First-principles data

Y2GeSiO7 in Cm; HSE06; computed Eg 6.15 eV
Al4P2AsSb in R3m; HSE06; computed Eg 0.98 eV
Ta3Ge5Si in C2, (001) surface, 13.5 Å film; PBE; computed Eg 0.00 eV
Li2Ga2AlSn in Cm; PBEsol; computed Eg 0.00 eV
HgMgSeTe in R3m; PBE0@PBE; computed Eg 1.52 eV
pyrite-type SnO2 in Pa-3, (001) surface, 10.2 Å film; HSE06@PBE; computed Eg 2.03 eV; vs measured: bulk SnO2 (rutile, P42/mnm): band gap = 3.5 eV
β-HgS in F-43m; HSE06; computed Eg 0.41 eV; vs measured: HgS (F-43m): optical gap = 0.54 eV (film, absorption edge from transmission and reflection)
GeC5Si2 in Cm; PBE; computed Eg 1.20 eV
ThSe3 in P21/m; HSEsol; computed Eg 2.07 eV
polar orthorhombic ZrO2 (100) surface, thickness t = 10.5 Å; HSE06@PBE; computed Eg 5.44 eV; vs measured: bulk ZrO2 (phase not stated): band gap = 5.6 eV (nominal reported gap)
SiO2 (100) surface in I41/amd, thickness t = 7.0 Å; PBE+D3; computed Eg 4.37 eV; vs measured: bulk SiO2 (hexagonal, P3121): band gap = 8.9 eV (direct)
WMoS4 in Pmma, sheet, 1 layer; PBE0@PBE; computed Eg 3.07 eV; vs measured: WMoS4 (alloy, P63/mmc): optical gap = 1.87 eV (1 layer, reflectance contrast at room temperature)
SnGeSe2 in Pmc21; HSE06@PBE; computed Eg 0.99 eV
MnP-type NiSi (100) surface in Pnma, thickness t = 13.0 Å; PBE; computed Eg 0.00 eV; vs measured: bulk NiSi (Pnma): band gap = 0 eV (metallic, no gap)
ordered Al0.75Ga0.25N in P-43m; PBE0; computed Eg 5.38 eV; vs measured: Al0.75Ga0.25N (alloy, wurtzite, P63mc): band gap = 5.25 eV (film, 300 K, deep-UV photoluminescence)
BaSr4O5 in Immm, (010) surface, 5.2 Å film; PBE; computed Eg 2.19 eV
HfTiO4 in I41/a; GW (G0W0@PBE); computed Eg 5.06 eV; vs measured: HfTiO4 (orthorhombic, Pbcn): optical gap = 3.42 eV (film, annealed, indirect allowed transition, XPS Hf:Ti 0.38:0.62, optical absorption)
PdBiSb (001) surface in P-1, thickness t = 6.3 Å; AM05; computed Eg 0.00 eV
KYS2 (11-20) surface in R-3m, thickness t = 4.1 Å; HSE06@PBE; computed Eg 4.09 eV; vs measured: KYS2 (R-3m): band gap = 4.01 eV (doped, band edge in photoluminescence excitation)
Na2SO4-III; LDA+U; computed Eg 5.19 eV
SnGeO4 in P2/c, (001) surface, 7.6 Å film; PBE+D3(BJ); computed Eg 0.82 eV
PdSn (010) surface in Pnma, thickness t = 7.9 Å; rev-vdW-DF2; computed Eg 0.00 eV; vs measured: bulk PdSn (B31, Pnma): band gap = 0 eV (a metal, no gap)
Ga6PAs5 (010) surface in Cm, thickness t = 12.1 Å; HSE06@PBE; computed Eg 1.61 eV
NaBiS2 in I41/amd; PBE; computed Eg 0.90 eV; vs measured: NaBiS2 (alloy, Fm-3m): band gap = 1.4 eV (nanostructure, optical absorption)
AlGaSeS, free-standing 2D crystal; r²SCAN; computed Eg 2.22 eV
AlBAs2 in P-4m2; PBE+D3; computed Eg 0.68 eV
ordered PbS0.5Se0.5 (110) surface in P4/mmm, thickness t = 9.0 Å; HSE06@PBE; computed Eg 1.25 eV; vs measured: bulk PbS0.5Se0.5 (alloy, Fm-3m): band gap = 0.33 eV (300 K)
Y3GaO6 in R3; PBE0@PBE; computed Eg 6.49 eV; vs measured: Y3GaO6 (Cmc21): band gap = 5.49 eV (powder, UV-visible absorption)
ordered Ga0.5Al0.5Sb in Pmc21; PBEsol; computed Eg 0.44 eV
Pb3GeSn2 in P3m1; PBEsol; computed Eg 0.00 eV
fcc Ag (111) surface, thickness t = 21.5 Å; PBE; computed Eg 0.00 eV; vs measured: bulk Ag (Fm-3m): band gap = 0 eV (a metal, no gap)
Ta2O5 (010) surface in Cmmm, thickness t = 19.7 Å; PBE0@PBE; computed Eg 3.47 eV; vs measured: bulk Ta2O5 (phase not stated): band gap = 4.0 eV